formula; space group; case; functional; remark; result; experimental value
Gd2CoAl4Ge2; I4/mmm, no. 139; -; r2SCAN; -; average volume per atom 18.5 Å3/atom; -
Mn2PdPtTe8; C2/m; -; HSE06; -; calculated band-gap energy 0.00 eV; -
PrPd2Si2; I4/mmm; -; PBEsol; "not the ground state; doubtful: the run may have ended in a false, metastable or unconverged electronic or spin state"; "lattice parameter a 4.123 Å; lattice constant c 10.05 Å"; a = 4.223, c = 9.874 Å (ThCr2Si2-type tetragonal, powder X-ray diffraction)
MgScPd6; P4/mmm, no. 123; -; HSE06; -; average volume per atom 15.6 Å3/atom; -
HfPtSi; Pnma, no. 62; -; PBEsol; -; formation energy per atom -1.17 eV/atom; -
HfZr2Cr2N5; C2/m, no. 12; neutral point defect V(N) (next to 2 Cr, 1 Hf and 3 Zr), 30-atom supercell, referenced to the pure elements; r2SCAN; -; E_form 3.17 eV; -
V4O9N; P1, no. 1; intermediate pair configuration; rVV10; doubtful: the reference from which the result counts may be unsound; pair interaction energy (negative = attractive) -3.210 eV; -
SrRuCoO6; P312, no. 149; neutral point defect Ru(i), supercell of 27 atoms; PBEsol+DMFT; -; "largest screened d-shell local moment in the paramagnetic phase 2.411 μB; max. instantaneous d moment 2.714 μB"; -
Rh2Pt; I4/mmm, no. 139; (100) surface plane, 5.4 Å thin film; r²SCAN+SOC; doubtful: it includes the strain energy of another functional's geometry; E_surf 2.49 J/m2; -
HfZrTa2Si2; I4mm, no. 107; (100) surface plane, 7.6 Å thin film; r²SCAN+SOC; -; DOS near EF (about ±0.2 eV) 0.896 states/eV per atom; -
TiMo3S6Te2; P1, no. 1; neutral point defect V(Mo) (site 3 of 3), 24-atom supercell, referenced to the pure elements; PET-OMat-S (machine-learned potential); doubtful: it includes the strain energy of another functional's geometry; E_form 5.90 eV; -
Ta3MoVSe10; R3m; neutral Se vacancy (site 2 of 10), 45-atom cell, from the pure elements; rVV10; -; E_form 1.25 eV; -
ZrTa4C5; I4/mmm, no. 139; neutral point defect V(Ta) (site 1 of 2), supercell of 50 atoms; HSE06; -; DOS near EF (about ±0.4 eV) 0.217 states/eV per atom; -
Y2ZnAl; P4/mmm, no. 123; (110) surface plane, 5.0 Å thin film; r2SCAN; -; E_surf 1.18 J/m2; -
VCo2NiSi5; P3m1; In substituting for Si (site 1 of 5), 1 in 20; HSE06; -; DOS near EF (about ±0.4 eV) 0.202 states/eV per atom; -
NiAs-type IrSn; P63/mmc; (110) surface, 10.4 Å film; PET-OMAD-S (machine-learned potential); -; E_surf 1.26 J/m2; -
BaIrRhP2; I-4m2; neutral Ir-on-Rh antisite, 25-atom cell, from the pure elements; HSE06; doubtful: it includes the strain energy of another functional's geometry; E_form 0.39 eV; -
4Hb-tantalum(IV) selenide; -; -; BEEF-vdW; -; DOS near EF (about ±0.4 eV) 0.575 states/eV per atom; -
FeCo2Al3; P4/mmm, no. 123; -; EAM (force field); -; average volume per atom 13.1 Å3/atom; -
Hf2Pt2S3Se5; Cm; -; PET-OMat-S+D3(BJ) (machine-learned potential); -; formation energy per atom -0.86 eV/atom; -
SrRh2P2; P3221; neutral Sr vacancy, 30-atom cell; HSE06; -; calculated E_LUMO − E_HOMO 0.000 eV; -
SnSi4C2Ge3; Imm2, no. 44; -; PBEsol; without LO-TO splitting; ω_max(Γ) 707 cm⁻¹; -
Sc3CuZn3Si2; P31m; neutral Zn-on-Si antisite, 27-atom cell, from the pure elements; HSE06; doubtful: it includes the strain energy of another functional's geometry; E_form 1.21 eV; -
GaAl3N2P2; P3m1, no. 156; (11-20) surface plane, 8.7 Å thin film; PBEsol+D3(BJ); -; CBM depth below vacuum 4.01 eV; -
HfZr2Ti2N5; I4mm; (110) surface, 6.6 Å film; r2SCAN; -; DOS near EF (about ±0.2 eV) 0.384 states/eV per atom; -
CsSrF3; P4/mbm; neutral F vacancy (4-fold site), 40-atom cell; BLYP; doubtful: a missing or small moment may come from starting with too little spin, or none; "total magnetization of the cell 0.000 μB; max. atomic spin moment ms 0.000 μB"; -
Ti2NbB4; Immm; -; HSE06; doubtful: it includes the strain energy of another functional's geometry; formation energy per atom -1.00 eV/atom; -
PuNiGa; P31m, no. 157; -; HSE06; not the ground state; "DOS near EF (about ±0.4 eV) 0.484 states/eV per atom; degree of spin polarisation around EF 9.78 %; max. atomic spin moment ms 4.698 μB"; -
Zr3Ta2AlC2; P3m1; neutral Zr vacancy (site 3 of 3), 32-atom cell; r2SCAN; -; "average nearest-neighbor outward relaxation at the defect site 0.087 Å; displacement d_max of the most displaced host atom 0.089 Å"; -
FeIr2Rh; I4/mmm, no. 139; (100) surface plane, 5.7 Å thin film; HSE03; -; calculated band-gap energy 0.00 eV; -
BaNiRuGe2; I-4m2, no. 119; -; HISS; -; DOS near EF (about ±0.4 eV) 0.227 states/eV per atom; -
CaScInO4; Cmc2_1, no. 36; -; r²SCAN+rVV10; doubtful: it includes the strain energy of another functional's geometry; formation energy referenced to the Cmcm phases of CaSc2O4 and CaIn2O4 15.51 meV atom⁻¹; -